First-principles data

## cadmium iron bromide CdFeBr4 (C2/m), atomically thin sheet, 2L
rVV10 results
net moment: 0.67 μB/atom

## wurtzite CdSe (P63mc), (11-20) slab, 4.3 Å thick
DFT-LDA results
ionization energy: 6.09 eV
lab value: CdSe (P63mc): ionisation energy 6.62 eV (photoemission)